When Hf replacing Zr (HfZr) in trigonal N3TiZr2 (space group #164) (1 out of 8) is calculated with PBE+rVV10L, the density of states within about 0.4 eV of the Fermi level is 0.345 states/eV per atom. We ran LDA on orthorhombic AlBiInSb (space group #25) and found that its density of states within about 0.4 eV of the Fermi level is 0.279 states/eV per atom. When orthorhombic AsLaTe (space group #62) is calculated with PBEsol, the lattice constant a is 7.759 Å, the lattice constant b is 4.145 Å and the lattice constant c is 10.25 Å. Experimentally, it has a = 7.835, b = 4.172, c = 10.299 Å (153 K, diffraction, on the paper's own axes). We ran PBE on β-MoGe2 (space group I4/mmm) and found that its volume is 15 Å³ per atom. Experimentally, MoGe2 (Pnma) has a volume of 15.65 Å³/atom (diffraction).